Calculated properties

PET-MAD-S 1.6 (machine-learned potential) run on tetragonal copper monochloride (CuCl) (I4₁/amd, No. 141), under uniaxial strain of +2.4% in the [100] direction finished: volume = 21.0 Å³/atom; vs experiment: unstrained CuCl (P63mc): volume 21.25 Å³/atom (diffraction)